rhombohedral Hg3BeTeS3 in R3m
functional: PBEsol+D3
calculated smallest direct gap: 0.550 eV

tetragonal GaCaSr2N3 in P4/mmm, under +1.8% shear between [110] and [001]
functional: HSE06
calculated smallest direct gap: 0.394 eV
energy relative to the unstrained cell: 0.546 meV/atom
shear stress: 0.524 GPa

HgZn4Te5 in R3m, at 2 GPa
functional: LDA
calculated smallest direct gap: 0.590 eV

rhombohedral BiLi2NaBr6 in R3
functional: GGA-PBEsol
calculated smallest direct gap: 3.412 eV

GeSb4STe6 in P-3m1
functional: HSE03
calculated smallest direct gap: 0.416 eV

SiGe in Imm2, -2.4% biaxial strain in the (001) plane, other dimensions held
functional: HSE06
calculated smallest direct gap: 1.035 eV
energy relative to the unstrained cell: 17.43 meV/atom
mean in-plane stress, positive in tension: -5.198 GPa

Li2HgPbO4 in I-42m
functional: evGW@r2SCAN
calculated smallest direct gap: 1.849 eV

chalcopyrite silver gallium telluride, under uniaxial strain of -2.25% in the [110] direction, other dimensions fixed
functional: GW (G0W0 from HSE06)
calculated smallest direct gap: 1.508 eV
experiment: unstrained AgGaTe2 (I-42d): band gap 1.32 eV

monoclinic barium tellurite in P2_1/m
functional: HISS
calculated smallest direct gap: 4.326 eV
experiment: smallest direct gap 3.8 eV (powder, diffuse reflectance)

ScAs3S6 in R3m, on the lattice of ScAs3Se6
functional: HSE06+D3(BJ)
calculated smallest direct gap: 1.571 eV

h-boron nitride in P6_3/mmc, under +3% shear between [11-20] and [1-100]
functional: LDA
calculated smallest direct gap: 4.393 eV
experiment: BN (hexagonal (h-BN), P63/mmc): smallest direct gap 6.4 eV (film, 300 K, photocurrent spectroscopy)

In2Ga2PAs3 in R3m, +1% biaxial strain in the (10-10) plane
functional: HSE06
calculated smallest direct gap: 0.434 eV

orthorhombic CuScBaSe3 in Cmcm
functional: GGA-PBEsol
calculated smallest direct gap: 0.797 eV

orthorhombic TaCs3O2S2 in Imm2, external pressure of 0.5 GPa
functional: HSE06
calculated smallest direct gap: 4.205 eV

Cu2InBSe4 in I-4
functional: evGW0@r2SCAN
calculated smallest direct gap: 1.410 eV

tetragonal Hf2GeN4 in I-42d, under uniaxial strain of +1.2% in the [001] direction
functional: HSE06
calculated smallest direct gap: 2.771 eV
energy relative to the unstrained cell: 1.464 meV/atom
uniaxial stress, positive in tension: 3.032 GPa

rhombohedral SnSb2Te4 in R-3m, -2.4% biaxial strain parallel to (0001)
functional: HSE06
calculated smallest direct gap: 0.612 eV

monoclinic ZrBa2Li2S5 in C2/m, +0.5% biaxial strain parallel to (001)
functional: GW (G0W0 from r2SCAN)
calculated smallest direct gap: 2.656 eV

Zr2S3Se in Pm
functional: r2SCAN+rVV10
calculated smallest direct gap: 1.211 eV

trigonal GaIn5P5As in P3m1, +2% (11-20) biaxial strain, out-of-plane dimension fixed
functional: HSE06
calculated smallest direct gap: 0.662 eV

orthorhombic BeCaBaSb2 in Cmc2_1
functional: HSE06
calculated smallest direct gap: 0.844 eV

rhombohedral Mg7S2Se3Te2 in R3m, +1% biaxial strain parallel to (0001)
functional: r²SCAN
calculated smallest direct gap: 2.058 eV

orthorhombic Al5GaSb6 in C222
functional: M08-HX
calculated smallest direct gap: 3.399 eV

rhombohedral SnInAlSrO6 in R3, +2% (11-20) biaxial strain, out-of-plane dimension fixed
functional: RS-DDH
calculated smallest direct gap: 5.608 eV